{"compound": "Gd2Ni3Si", "space_group": "R-3m, #166", "method": "r²SCAN+rVV10", "mean atomic volume [Å^3/atom]": 15.4}
{"compound": "TaCo3Ga2", "space_group": "P-3m1", "method": "r2SCAN", "mean atomic volume [Å^3/atom]": 12.5}
{"compound": "Nd4AsTe3", "space_group": "Cmmm, #65", "method": "r²SCAN+rVV10", "mean atomic volume [Å^3/atom]": 30.7}
{"compound": "Ti5TaC5", "space_group": "Cm, #8", "method": "r2SCAN", "mean atomic volume [Å^3/atom]": 11.3}
{"compound": "Hf15CdGe16", "space_group": "Cm, #8", "method": "r2SCAN", "mean atomic volume [Å^3/atom]": 18.3}
{"compound": "Ti7Nb8AgC16", "space_group": "P-1, #2", "method": "r2SCAN", "mean atomic volume [Å^3/atom]": 10.9}
{"compound": "Ca2W3O8", "space_group": "Cm, #8", "method": "r²SCAN+U", "mean atomic volume [Å^3/atom]": 12.6}
{"compound": "SrPdSn3", "space_group": "I4mm, #107", "observed": "volume 25.77 Å³/atom (diffraction)", "method": "r2SCAN", "mean atomic volume [Å^3/atom]": 26.3}
{"compound": "perovskite GdTiO3", "method": "r²SCAN+rVV10", "mean atomic volume [Å^3/atom]": 11.6}
{"compound": "Zn2SiSe4", "space_group": "I-4, #82", "method": "r2SCAN", "mean atomic volume [Å^3/atom]": 23.3}
{"compound": "LaNiSb2", "space_group": "P4/nmm, #129", "method": "r²SCAN+rVV10", "mean atomic volume [Å^3/atom]": 24.3}
{"compound": "ThTe", "space_group": "Pm-3m, #221", "observed": "volume 27.96 Å³/atom (diffraction)", "method": "r²SCAN+rVV10", "mean atomic volume [Å^3/atom]": 28.4}
{"compound": "Rh2As", "space_group": "Pnma", "method": "r2SCAN", "mean atomic volume [Å^3/atom]": 14.3}
{"compound": "LaCuTeS", "space_group": "P21/c, #14", "observed": "volume 23.46 Å³/atom (153 K, diffraction)", "method": "r²SCANh", "mean atomic volume [Å^3/atom]": 23.7}
{"compound": "Ti2MnFe3", "space_group": "P63/mmc, #194", "method": "r2SCAN", "mean atomic volume [Å^3/atom]": 13.5}
{"compound": "YVO4", "space_group": "I41/amd", "observed": "volume 13.28 Å³/atom (diffraction)", "method": "r²SCAN+rVV10", "mean atomic volume [Å^3/atom]": 13.2}
{"compound": "Sc8OsPt2", "space_group": "C2/m, #12", "method": "r2SCAN", "mean atomic volume [Å^3/atom]": 20.5}
{"compound": "Ag2GaAlO4", "space_group": "P2/m, #10", "method": "r2SCAN", "mean atomic volume [Å^3/atom]": 11.5}
{"compound": "Ra5Nb5O17", "space_group": "Immm", "method": "r2SCAN", "mean atomic volume [Å^3/atom]": 15.0}
{"compound": "Sr2(O2)F2", "space_group": "C2/m, #12", "method": "HSE06", "mean atomic volume [Å^3/atom]": 15.6}
{"compound": "Ti", "space_group": "Fm-3m, #225", "observed": "Ti (P63/mmc): volume 17.64 Å³/atom (diffraction)", "method": "r2SCAN", "mean atomic volume [Å^3/atom]": 17.5}
{"compound": "Sc2MgCu3", "space_group": "P-3m1", "method": "r2SCAN", "mean atomic volume [Å^3/atom]": 16.4}
{"compound": "Mg2TeI2", "space_group": "R-3m, #166", "method": "r²SCAN+rVV10", "mean atomic volume [Å^3/atom]": 31.0}
{"compound": "Cd7Al8SnSb8Te8", "space_group": "P1, #1", "method": "HSEsol", "mean atomic volume [Å^3/atom]": 31.3}
{"compound": "NaCuSe2", "space_group": "P21/c, #14", "method": "r2SCAN", "mean atomic volume [Å^3/atom]": 23.5}
{"compound": "Bi3Al5O12", "space_group": "Ia-3d", "method": "r2SCAN", "mean atomic volume [Å^3/atom]": 11.5}
{"compound": "BaCaHf7O16", "space_group": "R3, #146", "method": "r²SCAN0", "mean atomic volume [Å^3/atom]": 12.4}
{"compound": "NaSr7Ti6Ir2O24", "space_group": "P1, #1", "method": "HSE06", "mean atomic volume [Å^3/atom]": 11.8}
{"compound": "Ca3C3Br2", "space_group": "Cmcm, #63", "method": "r²SCAN+rVV10", "mean atomic volume [Å^3/atom]": 19.6}
{"compound": "LiSmS2", "space_group": "I41/amd, #141", "method": "r2SCAN", "mean atomic volume [Å^3/atom]": 21.8}
{"compound": "Ca2GeO4", "space_group": "I41/acd, #142", "observed": "Ca2GeO4 (Pnma): volume 14.46 Å³/atom (295 K, diffraction)", "method": "r2SCAN", "mean atomic volume [Å^3/atom]": 11.6}
{"compound": "ErNb2Fe9", "space_group": "R-3m, #166", "method": "r2SCAN", "mean atomic volume [Å^3/atom]": 13.9}